crystal	symmetry	functional	average volume per atom [Å³ per atom]	measured
Sr3SSe2	P-3m1	r2SCAN	30	-
VScAsPO8	Cm	PET-OMat-S (machine-learned potential)	12	-
Au3AgSn2	Cmcm	PBEsol	21	-
Ga2O3 (gallium sesquioxide)	Pbcn	r2SCAN	9	Ga2O3 (C2/m): volume 10.44 Å³/atom (273 K, diffraction)